First-principles data

| crystal | symmetry | theory | volume [Å^3/atom] | lab value |
|---|---|---|---|---|
| PdNiGeSi | Pmm2 | MACE-MPA-0 (machine-learned potential) | 14 | - |
| Hf₂ZrS₆ | C2/m, no. 12 | MACE-MPA-0+D3(BJ) (machine-learned potential) | 22 | - |
| SnSiGe₂ | P4̄m2, no. 115 | DFT-PBEsol | 25 | - |
| Hf2ZrS4Te2 | C2/m | PET-OMAD-S+D3(BJ) (machine-learned potential) | 23 | - |
| VIrO4 | Cmmm | DFT (LDA) | 10 | - |
| 15R-ZnS | R3m, no. 160 | PET-OMAD-S+D3(BJ) (machine-learned potential) | 19 | volume = 19.85 Å³/atom (15-layer polytype, diffraction) |
| Cd₂ZnSeTe₂ | P3m1, no. 156 | DFT-PBEsol | 30 | - |
| In2Ga4PSb3As2 | Pm | DFT-PBE | 28 | - |
| AlGa₃P₄ | P4̄3m, no. 215 | PBE+D3(BJ) | 20 | - |
| LiAlO₂ | P4₁2₁2, no. 92 | PET-MAD-S 1.6+D3(BJ) (machine-learned potential) | 10 | volume = 10.43 Å³/atom (345 K, diffraction) |
| CuIn2 | C2/m | DFT-PBE | 22 | - |
| Mg2Hg2Se3S | Fmm2 | PBEsol+D3(BJ) | 26 | - |
| InGaPSb | R3m, no. 160 | PET-OMat-S (machine-learned potential) | 28 | - |
| cubic BSb | - | PET-MAD-S 1.6+D3(BJ) (machine-learned potential) | 18 | - |
| Ge5Si | Imm2 | PET-MAD-S 1.6 (machine-learned potential) | 22 | - |
| GeSiO4 | C2 | MACE-MPA-0 (machine-learned potential) | 16 | - |